formula  space group  case  functional  remark  result  experimental value
orthorhombic CsPS3  No. 71  V_S[0] (5-fold site), 40-atom supercell, elemental reference states  HSE06  doubtful: it includes the strain energy of another functional's geometry  formation energy 0.95 eV  -
tetragonal KTaN2 (110) surface  No. 122  thickness t = 6.1 Å  SCAN+rVV10  -  electron affinity 2.61 eV  -
tetragonal Li2SrSnSe4 (100) surface  No. 121  thickness t = 10.5 Å  HSE06  -  electron affinity 3.88 eV  -
tetragonal Ca2NiAgC  No. 123  B_C, 1 out of 6  optPBE-vdW  -  density of states within about 0.4 eV of the Fermi level 0.399 states/eV per atom  -
triclinic Mn2CuAs2O8  No. 2  V_O[0] (site 2 of 4), 26 atoms per supercell  vdW-DF2  -  net spin moment of the cell 18 μB; largest spin moment on one atom 4.368 μB  -
monoclinic Zr5S2 (001) surface  No. 15  thickness t = 6.4 Å  HSE06  doubtful: it includes the strain energy of another functional's geometry  surface energy 1.65 J/m²  -
Ca2AgGa3Ge4  P-4m2  Cu substituting for Ag, 25% Cu  PBEsol+SOC  -  density of states within about 0.4 eV of the Fermi level 0.298 states/eV per atom  -
orthorhombic ordered In0.6Al0.4P0.6As0.4 (100) surface  No. 44  thickness t = 8.2 Å  HSE06  -  calculated band gap 1.77 eV  -
hexagonal MgV4AlC2  No. 187  Al_V[0] (site 1 of 2), 32-atom supercell, elemental reference states  optB88-vdW  doubtful: it includes the strain energy of another functional's geometry  formation energy 1.42 eV  -
YNb2B6  -  film, in (10-10) orientation,, film thickness ca. 14 Å, Miller–Bravais indices {11-20} in the hexagonal parent, V substitution at the outermost Nb positions  r²SCAN  -  calculated band gap 0.00 eV  -
triclinic Na2Cu3Ge4O12  No. 2  -  PBEsol+DMFT  not the ground state  largest lasting moment of a d shell in the paramagnet 0.865 μB; largest instantaneous moment of a d shell 0.943 μB  -
orthorhombic Pd2In  No. 62  -  r²SCAN  -  lattice constant a 5.654 Å; lattice constant b 4.238 Å; lattice constant c 8.273 Å  -
iridium  -  -  BLYP  -  density of states within about 0.4 eV of the Fermi level 1.102 states/eV per atom  -
monoclinic Ra2CaBi2  No. 9  Sr_Ra (5-fold site), 1 out of 12  r²SCAN  -  lattice constant a 5.244 Å; lattice constant b 19.51 Å; lattice constant c 9.119 Å; mean distance from the doped site to its 5 nearest neighbours 3.646 Å; change in volume per atom -1.172 %  -
rhombohedral Sc2Hf2Ir3  No. 166  -  PBEsol  -  density of states within about 0.4 eV of the Fermi level 0.402 states/eV per atom  -
molybdenum monophosphide  -  film, in (110) orientation,, roughly 8 Å in thickness, outermost P sites occupied by As  HSE06  -  work function 4.45 eV  -
monoclinic Zr2CoGe2  No. 12  -  PBEsol  -  calculated band gap 0.00 eV  -
tetragonal Ti5MnRh4  No. 123  -  HSE06  doubtful: it includes the strain energy of another functional's geometry  formation energy -0.70 eV per atom  -
Ba2Mg4SbAsBi2  Cm  -  PET-OMat-S (machine-learned potential)  -  transverse speed of sound in a polycrystal 2.099 km/s; elastic Debye temperature 216.9 K  -
orthorhombic MgNiSi (010) surface  No. 62  thickness t = 5.9 Å  HSE12s  doubtful: it includes the strain energy of another functional's geometry  surface energy 1.46 J/m²  -
monoclinic niobium triselenide  No. 11  -  HSE06+D3(BJ)  doubtful: it includes the strain energy of another functional's geometry  formation energy -0.76 eV per atom  -
rhombohedral MgSc2MoO6  No. 146  Sc_Mo[0], 40-atom supercell, elemental reference states  r²SCAN  -  formation energy -5.54 eV  -
monoclinic indium sesquioxide  No. 12  -  PBEsol  -  volume 13.2 Å³ per atom  In2O3 (R-3c): volume 12.61 Å³/atom (diffraction)
Al2GeTe  I-42d  -  PBEsol  -  elastic Debye temperature 298.7 K  -